Simulation summary

Task: estimate the hybrid DFT (HSE06) result for rutile SnO2 (P42/mnm) (remark: the highest polar mode's).
Answer: TO phonon wavenumber at the Brillouin zone centre 599 cm⁻¹

Q: What does LAK give for sodium cadmium tin sulfide (Na<sub>2</sub>CdSnS<sub>4</sub>) (#5)?
A: The theoretical E<sub>g</sub> (direct) is 2.62 eV.

Q: What does PBE0 give for fluorapatite (Ca<sub>5</sub>(PO<sub>4</sub>)<sub>3</sub>F)?
A: The enthalpy of formation is -3.13 eV atom⁻¹.
Experimentally, Ca5(PO4)3F (P63/m) has a formation enthalpy of -13843 kJ/mol for Ca10(PO4)6F2, or -3.416 eV/atom (apatite).

Task: estimate the BLYP result for europium tungsten oxide (Eu<sub>2</sub>W<sub>3</sub>O<sub>12</sub>) (#15).
Answer: enthalpy of formation -2.62 eV atom⁻¹

Q: What does r2SCAN+rVV10 give for Ca4GdO(BO3)3 (Cm)?
A: The cell volume per atom is 12.4 Å^3/atom.
Measurements on it find a volume of 12.49 Å³/atom (diffraction).

Q: What does HSEsol give for Sr<sub>2</sub>ZnSn<sub>2</sub>OS<sub>6</sub> (#113)?
A: The theoretical E<sub>g</sub> (direct) is 3.16 eV.
Experimentally, it has a band gap of 3.52 eV (tetragonal).

Task: estimate the rev-vdW-DF2 result for C54-TiSi<sub>2</sub>.
Answer: cell volume per atom 14.1 Å^3/atom
Measurements on TiSi2 (Fddd) find a volume of 14.14 Å³/atom (diffraction).

Q: What does r2SCAN0 give for thallium lead telluride (Tl<sub>4</sub>PbTe<sub>3</sub>) (#140)?
A: The enthalpy of formation is -0.45 eV atom⁻¹.